First-principles data

Crystal, Space group, System, experimental value, Functional, Remark, Result
RuFe₅Pt₂, Cmmm, -, -, MACE-MPA-0 (machine-learned potential), without LO-TO splitting, highest-frequency Γ mode without LO–TO splitting 214 cm^-1
Ca2SiO4, P21/c, "-4.5% uniaxial strain along [100], other dimensions held", -, PBE+D3(BJ), -, computed smallest valence-to-conduction band gap at the same k-point 5.187 eV
ZrMoO₅, Pm, +1% biaxial strain in the (010) plane, -, revPBE, -, volume per atom 14.5 Å^3/atom
beta-trisilicon tetranitride, -, at 3 GPa, Si3N4 (P63/m) at ambient pressure: volume = 10.42 Å³/atom (diffraction), DFT-PBE, -, volume per atom 10.5 Å^3/atom
InCu₇O₄, C2/m, -1% biaxial strain in the (001) plane, -, DFT (r2SCAN), -, min. optical phonon freq. at Γ (imag. as negative) 33.21 cm^-1
ordered TlCl₀.₅I₀.₅, Amm2, -2.4% biaxial strain in the (001) plane, -, optB88-vdW, -, computed smallest valence-to-conduction band gap at the same k-point 1.428 eV
LiNbBr₆, R-3, -, -, PW91, -, computed band-gap energy 1.40 eV
Al₃Co, Pm-3m, -, Al3Co (phase not stated): formation enthalpy = -36.4 kcal/mol (298 K), DFT-PBEsol, -, formation enthalpy -0.20 eV per atom
ordered Cd₀.₅Mg₀.₅S₀.₂Se₀.₈, Cm, -, -, DFT-PBE, -, me* 0.14 m_0
ZnPb₂SnO₅, P3m1, -, -, DFT (LDA), doubtful: it includes the strain energy of another functional's geometry, formation enthalpy -1.39 eV per atom
L12 CuNi₃, -, -, -, DFT (LDA), -, volume per atom 10.2 Å^3/atom
NaBiS₂ (sodium bismuth disulfide), I4₁/amd, -, -, DFT-PBEsol, -, volume per atom 22.9 Å^3/atom
WTiO₄, P2₁/c, +1% uniaxial strain along [100], -, DFT-PBEsol, -, DOS within ~0.4 eV of EF 0.549 states/eV per atom
WReO6, Cmmm, -, -, revTPSS, doubtful: it includes the strain energy of another functional's geometry, formation enthalpy -1.67 eV per atom
ordered CrW₀.₅Mo₀.₅N₂, Cm, +1.2% biaxial strain in the (100) plane, -, DFT-PBE, -, volume per atom 9.4 Å^3/atom
YLuSi₂O₇, C2, +1% uniaxial strain along [001], -, DFT-PBEsol, -, longest Si bond length in the first coordination shell 1.644 Å; ⟨ε⊥⟩ -0.333 %
ordered InP₀.₅Sb₀.₅, R3m, -, -, PET-MAD-S 1.6 (machine-learned potential), without LO-TO splitting, highest-frequency Γ mode without LO–TO splitting 297 cm^-1
Mn3Al, I4/mmm, -, -, DFT-PBE, -, net magnetization 0.36 μB/atom
B27 titanium monosilicide, -, at 5 GPa, -, DFT-PBEsol, -, DOS within ~0.2 eV of EF 0.285 states/eV per atom
Na3As-type trirubidium antimonide, -, -, Rb3Sb (cubic): band gap = 1.0 eV (p-type photocathode), DFT (r2SCAN), -, computed band-gap energy 0.47 eV
ZrSnSe4, C2/m, -1% uniaxial strain along [001], -, r²SCAN+D3(BJ), -, volume per atom 26.0 Å^3/atom
tetragonal perovskite monostrontium ruthenate, I4/mcm, -, SrRuO3 (Pnma): volume = 12.08 Å³/atom (diffraction), DFT-PBEsol, doubtful, volume per atom 12.1 Å^3/atom
Ti₃SeS₂, P-6m2, +1% uniaxial strain along [0001], -, GFN1-xTB (tight binding), -, DOS within ~0.2 eV of EF 2.469 states/eV per atom; energy difference ΔE with respect to the unstrained lattice -0.165 meV per atom; uniaxial stress (tension positive) 1.126 GPa
NbV₂MoSe₆, R3, -, -, PW91, doubtful: it includes the strain energy of another functional's geometry, formation enthalpy -0.61 eV per atom